the (001) orthorhombic EuNiSi2 surface (space group Cmcm, #63) (slab thickness = 4.0 Å) was studied in DFT-r2SCAN (remark: not the ground state), where its electron work function equals 3.5 eV.
Within PET-OMAD-S (machine-learned potential), the (010) surface of Au3InSbBi (space group P21/m) (6.1 Å film) is found to have a surface energy σ of 0.6 J m⁻².
Within r²SCAN+rVV10, a silicon-on-aluminum substitution in monoclinic GaAlS2Se (space group Cm, #8) (sublattice concentration 1/6) is found to have a calculated largest gap near EF of 1.566 eV and a calculated occupied-unoccupied gap of 0.000 eV.
Within r²SCAN+SOC, an aluminum-on-silicon substitution (next to 6 Sc and 3 Zr) in trigonal ScZrSi (space group P31m, #157) (sublattice concentration 1/18) is found to have a substitution energy E_sub of 1.6 eV.
Within DFT-PBEsol, Co5Cu2Al7 (space group P4/mmm) is found to have a lattice constant a of 2.821 Å and a unit cell dimension c of 20.57 Å.
Within DFT-PBEsol, the (11-20) monoclinic ordered In0.8Al0.2P0.8Sb0.2 surface (space group Cm, #8) (slab thickness = 4.2 Å) is found to have an IP of 5.4 eV.
A sodium-on-calcium substitution in hexagonal Ca2Mg3Ir (space group P63/mmc, #194) (sublattice concentration 1/12) was studied in DFT-r2SCAN, where its density of states N(E) averaged over approximately EF ± 0.4 eV equals 0.537 states/eV per atom.
Measurements on bulk Sr2Ta2O7 (Cmcm) find a band gap of 4.6 eV. Within HSE12s+SOC, the (110) surface of monoclinic strontium pyrotantalate (Sr2Ta2O7) (space group C2/m, #12) (slab thickness = 5.6 Å) is found to have a calculated VBM–CBM gap of 5.5 eV.
Within SevenNet-l3i5 (machine-learned potential), a neutral vacancy on the platinum sublattice in monoclinic SrPtIn4 (space group P21/m, #11) (pure-element reservoirs, 24-atom supercell) is found to have an E_form of 1.7 eV.
Within DFT-PBEsol, an iridium-on-cobalt substitution in tetragonal MgCoGe (space group P4/nmm, #129) (sublattice concentration 1/8) is found to have a substitution energy E_sub of -0.3 eV.
Within optB88-vdW, the (110) cubic Cs2RbAsF6 surface (space group Fm-3m, #225) (slab thickness = 10.0 Å) is found to have a calculated direct gap Eg,dir of 3.403 eV.
Within PBEsol+DMFT, a neutral Cr vacancy in CrPd2Au (space group P4/mmm) (32-atom cell) is found to have a largest long-lived d-shell local moment in the paramagnetic state of 4.366 μB and a max. instantaneous d moment of 4.449 μB.
Within TASK, the (010) monoclinic Al2Ge2O7 surface (space group P21/c, #14) (slab thickness = 14.4 Å) is found to have an electron affinity (EA) of 3.1 eV.
A neutral vacancy on the selenium sublattice in hexagonal ordered W0.75Mo0.25S1.5Se0.5 (space group P-6m2, #187) (pure-element reservoirs, 36-atom supercell) was studied in OFR2 (remark: doubtful: it includes the strain energy of another functional's geometry), where its E_form equals 2.7 eV.
A neutral vacancy on the selenium sublattice (next to 4 Ni) in tetragonal Ni5GaSe8 (space group I-4m2, #119) (28-site supercell) was studied in HSE03, where its density of states N(E) averaged over approximately EF ± 0.4 eV equals 0.456 states/eV per atom.
A neutral vacancy on the indium sublattice (5-fold site) in rhombohedral Cd2In2O5 (space group R3m, #160) (36-site supercell) was studied in r²SCAN+D4, where its net magnetic moment of the simulation cell (spin only) equals 3 μB and its largest single-site spin moment (m_max) equals 0.447 μB.